Formula, Space group, System, Theory, Remark, Result, observed
monoclinic Cu2GeS3, Cc, -, HSE06, -, calculated minimum direct band gap 1.35 eV; theoretical density 4.39 g/cm³; E_compound − E_competing phases -27 meV/atom, "band gap 1.59 eV (exciton photoluminescence), density 4.36 g/cm³"
RbAgPS3, C2/m, -, r²SCAN, -, modulus of elasticity in shear 9 GPa; Young modulus 22 GPa, -
SbAsSe3, P21/c, -, r2SCAN+rVV10, -, theoretical density 5.22 g/cm³; E_compound − E_competing phases 18 meV/atom; atomization energy per atom 2.97 eV atom⁻¹, -
BiSb3Te3, R-3m, -, Boltzmann equation in r2SCAN+rVV10, -, "off-diagonal share of the lattice thermal conductivity at room temperature from r2SCAN Boltzmann transport 13.55 %; ⟨Γ/ω⟩ (phonon BTE, r2SCAN, 300 K) 2.09 %", -
rock salt PbTe, -, -, HSE06+D3, -, volume per atom 32.6 Å³/atom, "volume 33.61 Å³/atom (298 K, diffraction)"
ordered AgIn0.5Ga0.5Se2, I-42m, -, r²SCAN, -, magnetic moment 0.00 μ_B/atom, -
AgCuAl2Te4, I-4, -, a fit to the RPA's screening (on r2SCAN's bands), -, range-separation parameter μ 1.17 Å⁻¹, -
orthorhombic YPdAl, -, -, "r2SCAN, from the optical spectrum", -, free-carrier plasma frequency ωp 3.50 eV, -
enargite-type Cu3PS4, -, -, Boltzmann equation in r2SCAN, -, "off-diagonal share of the lattice thermal conductivity at room temperature from r2SCAN Boltzmann transport 3.40 %; max/min LTC anisotropy at room temperature (DFT-r2SCAN + BTE) 1.42; lattice thermal conductivity along the least conductive direction at room temperature (r2SCAN) 4.12 W/mK; ⟨Γ/ω⟩ (phonon BTE, r2SCAN, 300 K) 3.07 %; lattice thermal conductivity (κxx + κyy + κzz)/3 at room temperature (r2SCAN, BTE) 4.80 W/mK", -
GdInO3, Pnma, temperature: 300, Boltzmann equation in r2SCAN, -, "⟨Γ/ω⟩ (phonon BTE, r2SCAN, 300 K) 7.17 %; off-diagonal share of the lattice thermal conductivity at room temperature from r2SCAN Boltzmann transport 30.80 %", -
Sc5SiTe5(001) slab, C2/m, -, r2SCAN+rVV10, -, surface energy γ 0.68 J/m², -
ordered BeSn0.5Ge0.5As2, I-4, -, "MPB, on r2SCAN with the gap of HSE06", the shortest wavelength that was tried, shortest anomalous-dispersion wavelength λ_min of a waveguide 1056 nm, -
orthorhombic BiTaO4(010) slab, -, -, r²SCAN, -, surface energy γ 0.73 J/m², -
NiTiTeO6, P-31c, -, Boltzmann equation in r2SCAN+U, -, "coherence fraction κC/κL at room temperature (r2SCAN+U, BTE) 4.51 %; mean phonon Γ/ω (r2SCAN+U, 300 K) 1.8 %", -
Sr3SnN3, R-3, -, G0W0 with spin-orbit coupling, -, calculated band-gap energy 1.20 eV, -
Sc2ZrN2(103) slab, Immm, -, r²SCAN, -, work function Φ 2.78 eV, -
Y6WO12, R-3, "temperature: 300, mass of: Y, mass: 140.1", "Boltzmann equation in PET-MAD, on a structure that the potential relaxed and DFT didn't, with Y's mass set to 140.1", -, "direction-averaged lattice thermal conductivity κ_lat at room temperature from the phonon BTE with a machine learning potential and one element's atomic mass altered 3.89 W/mK; largest eigenvalue of the κl tensor at room temperature (Peierls–Boltzmann equation, machine-learned force field, mass of one species rescaled) 4.80 W/mK; smallest eigenvalue of κ_lat (MLIP, phonon BTE, T = 300 K, one element's mass altered) 3.44 W/mK; ratio of κph along the most conductive direction to that along the least conductive at room temperature with one element assigned a different mass (Boltzmann transport, ML force field) 1.40; average isotopically pure lattice thermal conductivity at room temperature (BTE, machine-learning potential, atomic mass of one element changed) 3.90 W/mK; mean frequency-normalised phonon broadening at room temperature from Boltzmann transport using an ML force field with one element's atomic mass artificially changed 2.58 %", -
double perovskite Sr2AlTaO6, Fm-3m, -, an optimally tuned hybrid with spin-orbit coupling, -, calculated band-gap energy 6.04 eV, -
ThSe, P4/nmm, -, r²SCAN, -, modulus of elasticity in shear 28 GPa; Young modulus 76 GPa, -
NaIn2Ga(103) slab, Pnma, -, r2SCAN+rVV10, -, surface energy γ 0.61 J/m², -
ordered Mg0.75Cd0.25S, P-43m, "carriers: holes, per-atom: 0.1", PBEsol, -, "SC transition temperature (hole-doped, 0.1 h⁺/atom) 0.6 K; superconducting Tc from an anisotropic calculation at a hole concentration of 0.1 per atom 0.6 K; λ at 0.1 holes/atom 0.48; electron-phonon-coupling-weighted log-average phonon energy at a hole concentration of 0.1 per atom 7.7 meV", -
Ti6CN2(103) slab, P42/mnm, -, r²SCAN, -, surface energy γ 2.78 J/m², -
Y5HfN5, C2/m, -, r²SCAN, -, formation energy per atom -1.73 eV atom⁻¹, -
defect chalcopyrite HgAl2S4(114) slab, -, -, r²SCAN, -, surface energy γ 0.64 J/m², -